DFT results

- berndtite (S2Sn) (P-3m1), uniaxial [11-20] strain of -3%: HSE06@PBE calculated band gap 2.0 eV; vs experimental value: unstrained S2Sn (2H polytype, hexagonal layered, P-3m1): band gap 2.25 eV (single crystal, 300 K, FTIR optical absorption)
- cubic CrCs2F6Na (Fm-3m): DFT-PBE calculated band gap 2.2 eV
- monoclinic PtS8SnZr2 (C2/m), C2/m chemical order, 67% hetero-pairs: GFN1-xTB (tight binding) calculated band gap 0.3 eV
- orthorhombic LaO4Ta (Cmmm): HSEsol calculated band gap 3.8 eV
- monoclinic ordered CdS0.25Se0.5Te0.25 (Cm): HSE03 calculated band gap 1.1 eV
- M'-YTaO4 (P2/c): DFT-PBEsol calculated band gap 4.0 eV; vs experimental value: band gap 5.1 eV (powder, absorption edge and luminescence excitation)
- orthorhombic CoFeMnPd (Amm2): DFT-PBE calculated band gap 0.0 eV
- PdPb2 (I4/mcm), +1% biaxial strain in the (001) plane, other dimensions held: DFT-PBE calculated band gap 0.0 eV; vs experimental value: unstrained PdPb2 (I4/mcm): band gap 0 eV (a metal, no gap)
- hexagonal Ca2H3O6P (P-62m): PBE0@PBE calculated band gap 4.2 eV
- monoclinic ordered MoSi0.5Ge1.5 (Pm), 5 GPa: DFT-PBE calculated band gap 0.0 eV
- orthorhombic AlB3N4 (Pmm2), 1.5 GPa: vdW-DF-C09 calculated band gap 2.3 eV
- SrPbZr2O6 (P4/mmm): DFT-PBEsol calculated band gap 3.1 eV
- AgNiAl3 (P3m1): DFT-PBE calculated band gap 0.0 eV
- TiSiO4 (C2), on the lattice of SnSiO4: DFT-PBE calculated band gap 4.0 eV
- monoclinic ordered Ag2Se0.5Te0.5 (Pc), 1 GPa: HSE06@PBE (remark: doubtful: the k-points may have missed a band edge, or a crossing of bands) calculated band gap 0.2 eV
- orthorhombic CCsNS (Pnma): HSE06@PBE calculated band gap 5.4 eV